Calculated properties

B3LYP predicts that claudetite (arsenic(III) oxide) in P21/c (r2SCAN+rVV10 optimized structure) (remark: it relaxed far from the starting structure) has a theoretical Eg (direct) of 5.67 eV. As measured, it has a band gap of 4.0 eV (monoclinic).

mBJ gives cesium cadmium telluride (Cs2Cd3Te4) in Ibam (r2SCAN+rVV10 optimized structure) a theoretical Eg (direct) of 2.63 eV. Experimentally, Cs2Cd3Te4 (Ibam) has a band gap of 2.45 eV (direct).

HSE06, corrected for spin-orbit coupling predicts that zinc indium telluride (ZnIn2Te4) in I-4 has a theoretical Eg (direct) of 1.41 eV. Experimentally, ZnIn2Te4 (I-4) has a smallest direct gap of 1.87 eV (reflectivity).

r²SCANh predicts that KAl3(SO4)2(OH)6 in R-3m has a theoretical Eg (direct) of 8.07 eV.

LC-ωPBE predicts that LiSrBO3 in P21/c (r²SCAN-relaxed geometry) has a theoretical Eg (direct) of 12.06 eV.

HSE06 predicts that Magnéli phase tetratitanium heptoxide has a theoretical Eg (direct) of 1.47 eV.

r²SCANh predicts that K3Cr2P3S12 in P21/c (on the r2SCAN+rVV10 structure) has a theoretical Eg (direct) of 2.98 eV.

HSE06+D3 gives nickel orthotellurate (Ni3TeO6) in R3 (remark: D3 may have made this false) a theoretical Eg (direct) of 3.70 eV. In experiments on it, the band gap is 2.6 eV (single crystal, optical transmittance).

B3LYP gives AgAsSe2 in R-3m (r²SCAN-relaxed geometry) a theoretical Eg (direct) of 1.55 eV. As measured, AgAsSe2 (rocksalt (B1), Fm-3m) has a band gap of 0.9 eV.

HSE06 predicts that lithium thiogermanate (Li4GeS4) in Pnma has a theoretical Eg (direct) of 3.72 eV. When Li4GeS4 (Pnma) is measured, the band gap is 4.13 eV (orthorhombic).

GLLB-SC predicts that KAsSe2 in Cc (r2SCAN+rVV10 optimized structure) has a theoretical Eg (direct) of 2.88 eV.

G0W0@r²SCAN predicts that AgBiP2Se6 in R-3 (r2SCAN+rVV10 optimized structure) has a theoretical Eg (direct) of 2.25 eV. Measurements on AgBiP2Se6 (R-3) find a smallest direct gap of 1.67 eV (at 20 K, by thermoreflectance, on a thin flake).

HSE06 gives CsPbI2Br in Pnma a theoretical Eg (direct) of 2.45 eV.

B3LYP gives cesium copper sulfide (CsCuS6) in P-1 (remark: it relaxed far from the starting structure) a theoretical Eg (direct) of 3.01 eV. Experimentally, it has a band gap of 2.2 eV.

BEEF-vdW gives ZnSb2O6 in P42/mnm a theoretical Eg (direct) of 0.55 eV. In the lab, it shows a band gap of 3.31 eV (single crystal, 295 K, UV-vis absorption edge).

HSEsol predicts that praseodymium lutetium selenide (PrLuSe3) in Cmcm (remark: 4f levels left out) has a theoretical Eg (direct) of 1.48 eV.

HSE06 gives barium strontium titanium oxide (Ba3Sr2Ti5O15) in C2/m a theoretical Eg (direct) of 3.41 eV. As measured, Ba0.6Sr0.4TiO3 (alloy, Pm-3m) has a smallest direct gap of 3.55 eV (film, optical transmission).

B3LYP predicts that terbium orthoferrite (TbFeO3) in Pnma (remark: 4f levels left out) has a theoretical Eg (direct) of 3.53 eV.

PBE predicts that Na2CdGe2S6 in Cc has a theoretical Eg (direct) of 2.19 eV.

HSE06 predicts that Rb4Ge(P2S6)2 in C2/c has a theoretical Eg (direct) of 3.44 eV.

CAM-B3LYP gives ZrSeS in P3m1 (r2SCAN+rVV10 optimized structure) a theoretical Eg (direct) of 4.58 eV.

HSE06 gives KAg2SbS3 in P-1 (r²SCAN-relaxed geometry) a theoretical Eg (direct) of 2.61 eV.

revTPSS predicts that rutile germania in P42/mnm has a theoretical Eg (direct) of 1.69 eV. Measurements on it find a band gap of 4.6 eV (rutile, single crystal, spectroscopic ellipsometry).

LDA gives InAlP2 in I-42d a theoretical Eg (direct) of 1.52 eV. In experiments on In0.5Al0.5P (zincblende random alloy, F-43m), the smallest direct gap is 2.6 eV (film, low-temperature optical absorption).

PBE+D3 predicts that lithium zinc phosphate (LiZnPO4) in Cc has a theoretical Eg (direct) of 4.37 eV.

r²SCAN+D4 predicts that chalcopyrite copper gallium diselenide has a theoretical Eg (direct) of 0.63 eV. As measured, it has a band gap of 1.66 eV (bulk sample grown by CVD).

B3LYP gives zinc-blende CdSe in F-43m a theoretical Eg (direct) of 1.54 eV. As measured, CdSe (F-43m) has a band gap of 1.7 eV (zincblende, 300 K).

r²SCAN+D4 gives cesium hexafluorohafnate (Cs2HfF6) in P-3m1 a theoretical Eg (direct) of 8.29 eV.

LC-ωPBE predicts that Ba3Bi2TeO9 in P-3c1 (r²SCAN-relaxed geometry) has a theoretical Eg (direct) of 7.89 eV.

mTASK gives iron phosphorus trisulfide (FePS3) in C2/m (r2SCAN+rVV10 optimized structure) a theoretical Eg (direct) of 1.51 eV.

r2SCAN predicts that cubic nickel diselenide has a theoretical Eg (direct) of 0.70 eV.

BEEF-vdW gives scheelite-type PWO a theoretical Eg (direct) of 3.63 eV. In the lab, it shows a band gap of 3.9 eV (scheelite).